Simulation summary

TM run on TiO2(B), +1% strain applied along the [010] axis finished: volume = 12 Å³ per atom [lab value: unstrained TiO2 (P42/mnm): volume 10.41 Å³/atom (diffraction)]